First-principles data

Within r2SCAN, MgAuZn in Imma is found to have a DOS near EF (about ±0.2 eV) of 0.239 states/eV per atom, an unscreened plasma energy averaged over polarisation directions of 6.416 eV and a ρ0λ averaged over transport directions of 13.24 10⁻¹⁶ Ω m².

Within HISS, intermetallic WPd4 in I4/m, tetragonal is found to have a DOS near EF (about ±0.2 eV) of 0.477 states/eV per atom.

Within PBEsol+SOC, SmOsGe3 (samarium osmium germanide) in I4mm, tetragonal (cell parameters taken from LaOsGe3) is found to have a DOS near EF (about ±0.2 eV) of 1.967 states/eV per atom, a largest single-site spin moment (m_max) of 5.328 Bohr magnetons and a largest absolute orbital contribution to an atom's magnetic moment of 2.041 Bohr magnetons.

Within SCAN, CaPtSiGe2 in I4mm (+2.4% biaxial strain in the (110) plane, other dimensions held) is found to have a DOS near EF (about ±0.2 eV) of 0.310 states/eV per atom, an E(ε) − E(0) of 14.43 meV/atom and a ⟨σ∥⟩ (tension positive) of 5.024 GPa.

Within HSE06, LaRh2Si2C in I4/mmm (on the lattice of LaRh2Si2N) is found to have a DOS near EF (about ±0.2 eV) of 0.376 states/eV per atom.

trititanium aluminide in Pmmn, orthorhombic was studied in r2SCAN, where its DOS near EF (about ±0.2 eV) equals 0.815 states/eV per atom, its Hill shear modulus equals 72.41 GPa, its Hill Young's modulus EH equals 181.6 GPa, its relative energy E_rel (reference: P63/mmc structure) equals 12.28 meV/atom, its VRH Poisson's ratio equals 0.254 and its longitudinal wave velocity of the polycrystalline aggregate equals 7.181 km s⁻¹. Measurements on Ti3Al (P63/mmc) find a shear modulus of 59 GPa, a Young's modulus of 144.7 GPa and a Poisson's ratio of 0.31 (polycrystal, 298 K).

Within HSE06, CuHfP2 (copper hafnium phosphide) in P4/nmm, tetragonal (remark: doubtful: the average over energy may be far from the value at the Fermi level itself, and can even change the other way) is found to have a DOS near EF (about ±0.2 eV) of 0.241 states/eV per atom.

Within WC, intermetallic NbRu2Cu in P4/mmm, tetragonal is found to have a DOS near EF (about ±0.2 eV) of 1.032 states/eV per atom and a Fermi velocity averaged over the Fermi surface of 3.117 10⁵ m/s.

Within LDA, Al3B2As4Sb in R3m, rhombohedral is found to have a DOS near EF (about ±0.2 eV) of 0.093 states/eV per atom.

intermetallic YZr2Au in P4mm, tetragonal was studied in MS-PBEl, where its DOS near EF (about ±0.2 eV) equals 1.053 states/eV per atom and its Fermi velocity averaged over the Fermi surface equals 2.276 10⁵ m/s.

Within r2SCAN, intermetallic TaRhPt2 in P4/mmm, tetragonal is found to have a DOS near EF (about ±0.2 eV) of 0.236 states/eV per atom, a Fermi velocity averaged over the Fermi surface of 3.814 10⁵ m/s, a Hill shear modulus of 137.1 GPa, a Hill Young's modulus EH of 355.2 GPa, a C11 of 427.5 GPa and a C12 of 222.9 GPa.

Within r2SCAN, intermetallic AuAg3 in I4/mmm, tetragonal (ε_biax = -3% in the (001) plane, all other strains zero) is found to have a DOS near EF (about ±0.2 eV) of 0.240 states/eV per atom, a Fermi velocity averaged over the Fermi surface of 13.76 10⁵ m/s, an E(ε) − E(0) of 26.44 meV/atom and a ⟨σ∥⟩ (tension positive) of -8.886 GPa.